First-principles data

| Compound | Space group | Case | Theory | Remark | Result | expt. |
|---|---|---|---|---|---|---|
| C49 hafnium digermanide | - | - | DFT (PBEsol) | - | mean atomic volume 17 Å³ per atom | volume = 18.03 Å³/atom (diffraction) |
| Pb3InPd12 | #229 | - | MACE-MPA-0 (machine-learned potential) | - | polycrystalline transverse sound velocity 1.968 km s⁻¹; Debye temperature (elastic) 254.3 K | - |
| Si2GeSn | #156 | neutral Sn monovacancy, 36-atom cell, from the pure elements | PET-OMat-S (machine-learned potential) | - | defect formation enthalpy ΔHf 2.7 eV | - |
| Ge3Si3N8 | P-6 | Al substituting for Si, 1 in 6 | DFT (PBEsol) | - | lattice parameter along the a axis 7.873 angstrom; c 3.007 angstrom; average distance from the dopant site to its 4 nearest neighbors 1.842 angstrom; per-atom volume change ΔV/V0 1.801 % | - |
| germanium dioxide (GeO2) | - | slab model of the (001) surface, about 7 Å thick, with Hf for the outermost Ge | SCAN | - | calculated minimum vertical band gap 1.876 eV | - |
| Sn2GeSeTe2 (11-20) | #156 | 6.4 Å film | DFT-LDA | doubtful: it includes the strain energy of another functional's geometry | surface energy γ 0.5 J m-2 | - |
| Ti2ZrHfSe8 | #10 | - | r2SCAN+rVV10 | - | average DOS within approximately ±0.4 eV of the Fermi level 0.181 states/eV per atom | - |
| B2 CoFe | Pm-3m | (110) surface, 4.0 Å film | DFT (PBE) | - | spin polarization ratio near the Fermi energy -60.14 %; maximum spin magnetic moment on a single atom 2.842 Bohr magnetons | - |
| berndtite (tin disulfide) | #164 | 2D slab, 1 layer | HSE06@PBE | - | valence band maximum below the vacuum level 7.3 eV | SnS2 (P-3m1): ionisation energy = 6.54 eV |
| Ba3Si6N4O9 | #143 | neutral N monovacancy (site 1 of 2), 44-atom cell | DFT (PBEsol) | - | total magnetic moment per cell 1 Bohr magnetons; maximum spin magnetic moment on a single atom 0.093 Bohr magnetons | - |
| MoNbS4 | #12 | - | DFT-LDA | doubtful: it includes the strain energy of another functional's geometry | ΔHf -1.1 eV/atom | - |
| cadmium silicon phosphide (CdSiP2) | - | slab model of the (11-20) surface, about 8 Å thick (on the ordered crystal's own axes) | DFT (PBE) | - | E_vac − E_CBM 4.6 eV | - |
| ZrMoS4 | Pmma | neutral S vacancy (next to 1 Mo and 2 Zr), 24-atom cell, from the pure elements | PBE+D3(BJ) | - | defect formation enthalpy ΔHf 2.4 eV | - |
| Au3AgAs4O12 | #5 | - | r2SCAN+D3(BJ)-ATM | doubtful: it includes the strain energy of another functional's geometry | excess enthalpy over a mechanical mixture of C2/c AgAsO3 and C2/c AuAsO3 14.26 meV atom⁻¹ | - |
| Sn2S3Se | #6 | 2D slab, 4 layers | PBE+D3(BJ) | - | calculated band-gap energy 0.8 eV | - |
| Nb2HfCN2 | #44 | - | DFT (PBEsol) | - | ΔHf -1.3 eV/atom | - |